Crystal	Symmetry	System	measured	Theory	Remark	Atomic volume [Å^3/atom]
RuCl2F6	R-3	-	-	DFT (LDA)	-	14.0
monoclinic CoSbTi<sub>2</sub>	P2<sub>1</sub>/m, monoclinic	-	-	PET-OMat-S (machine-learned potential)	-	17.2
tetragonal HfO<sub>4</sub>W	P4/nmm, tetragonal	+1% biaxial strain in the (001) plane	-	DFT (PBEsol)	-	10.3
orthorhombic C<sub>2</sub>N<sub>2</sub>Se	Cmce, orthorhombic	at 4 GPa	C2N2Se (Pbca) at ambient pressure: volume 18.94 Å³/atom (200 K, diffraction)	HSE06+D3(BJ)	-	16.5
hexagonal InN	P-6m2, hexagonal	-	InN (P63mc): volume 15.39 Å³/atom (diffraction)	OFR2	-	13.1
monoclinic Co<sub>4</sub>Cu<sub>5</sub>Ni	P2/m, monoclinic	+0.8% uniaxial strain along [100]	-	DFT (r2SCAN)	-	11.3
V5CuFe4	P4/mmm	-	-	SevenNet-l3i5 (machine-learned potential)	doubtful: it relaxed to a cell whose proportions differ from the given one's by over 8%	12.2
tetragonal Pt<sub>5</sub>Rh<sub>3</sub>	I-4m2, tetragonal	-	-	PET-OMAD-S (machine-learned potential)	-	14.4
trigonal Mg<sub>4</sub>S<sub>2</sub>SeTe	P3m1, trigonal	+2% biaxial strain in the (0001) plane	-	MACE-MPA-0 (machine-learned potential)	-	27.5
tetragonal Al<sub>2</sub>W	I4/mmm, tetragonal	-	-	SCAN	-	15.0
tetragonal Mn<sub>3</sub>Nb<sub>2</sub>Zr	I4/mmm, tetragonal	-	-	MACE-MPA-0 (machine-learned potential)	-	15.0
tetragonal AsBiNa<sub>2</sub>Zn<sub>2</sub>	P-4m2, tetragonal	-	-	SevenNet-l3i5 (machine-learned potential)	-	24.5
Ti3Cu4	I4/mmm	-	volume 13.86 Å³/atom (diffraction)	EAM (force field)	-	14.4
tetragonal Ge<sub>2</sub>TiW<sub>2</sub>	P4/mbm, tetragonal	-	-	DFT (r2SCAN)	-	15.5
tetragonal O<sub>3</sub>PbSn	I4/mcm, tetragonal	-1.5% biaxial strain in the (001) plane	unstrained O3PbSn (Fd-3m): volume 15.39 Å³/atom (diffraction)	hybrid DFT (HSE06)	-	13.2
Sr2IrPtSi2	P-4m2	-	-	PET-OMat-S (machine-learned potential)	-	24.5
orthorhombic Ni<sub>2</sub>Si<sub>3</sub>V	Ibam, orthorhombic	-	-	DFT (r2SCAN)	-	13.3
monoclinic Nb<sub>10</sub>W	C2/m, monoclinic	-	-	hybrid DFT (HSE06)	-	17.6
orthorhombic CGe<sub>7</sub>	Pmm2, orthorhombic	-	-	GFN1-xTB (tight binding)	-	21.1
rhombohedral Sc<sub>2</sub>SeTl	R3m, rhombohedral	-	-	DFT (r2SCAN)	-	22.8
NbPd2	Immm	at 6 GPa	-	hybrid DFT (HSE06)	-	15.0
orthorhombic GaMgPd<sub>4</sub>Zn<sub>2</sub>	Cmmm, orthorhombic	at 4 GPa	-	DFT (PBEsol)	-	13.9
cubic Cu<sub>2</sub>Ge	Fm-3m, cubic	-	-	rSCAN	-	14.9
rhombohedral AuPd<sub>4</sub>	R-3m, rhombohedral	-	-	DFT (PBEsol)	-	15.0